Calculated properties

[PBEsol] GeSi2 (P-3m1), (0001) biaxial strain, ε = -2% (remark: doubtful: the gap is so narrow that the bands may be inverted): hole mass (harmonic mean over directions) = 0.181 m_e
[rev-vdW-DF2] Bi2O3 (Fd-3m) (remark: without LO-TO splitting): highest zone-center phonon = 595 cm⁻¹
[HSEsol] anatase TiO2: calculated smallest direct gap = 3.860 eV; vs measured: smallest direct gap = 3.98 eV (anatase, experiment quoted from earlier work)
[PBE] D022 VPt3 (remark: not the ground state): magnetic moment = 0.2 μB per atom; vs measured: saturation moment per atom = 0.025 μB (4.2 K, high-field magnetization to 150 kOe)
[PBEsol] MgCdCl4, freestanding sheet: ionization energy = 7.9 eV
[HSE06@PBE] GaAlAsSb (R3m), (0001) biaxial strain, ε = -0.8%: calculated band gap = 0.9 eV
[MACE-MPA-0 (machine-learned potential)] ScLuO3 (R-3): volume = 13 Å³ per atom
[HSE06@PBE] BaAl2ZrO6 (R32): calculated smallest direct gap = 5.005 eV
[PBE+D3(BJ)] ScBiSe2Te (R3m): elastic constant C13 = 23.01 GPa, elastic constant C33 = 63.69 GPa, elastic constant C44 = 23.78 GPa, Poisson's ratio (Hill average) = 0.245
[revPBE+D3(BJ)] In2PAs (P213) (remark: doubtful: it includes the strain energy of another functional's geometry): formation energy = 0.0 eV per atom
[WC] NaLiZnS2 (I-4m2): formation energy = -1.0 eV per atom
[r2SCAN] Au2CuSn3 (Cm), (010) biaxial strain, ε = -3%: volume = 21 Å³ per atom
[PBEsol] VMo2C3 (P-6m2): density of states within about 0.4 eV of the Fermi level = 0.482 states/eV per atom
[LDA] Ga6TeSe2S3, freestanding sheet, +1.6% uniaxial strain along the shortest lattice vector (remark: doubtful): electron affinity = 4.6 eV
[SevenNet-l3i5+D3(BJ) (machine-learned potential)] Al2ScInN4 (P2/m), +2.4% uniaxial strain along [001]: volume = 10 Å³ per atom
[GFN1-xTB (tight binding)] alpha-Sn: bulk modulus = 59 GPa; vs measured: bulk modulus = 42.5 GPa (semiconducting form)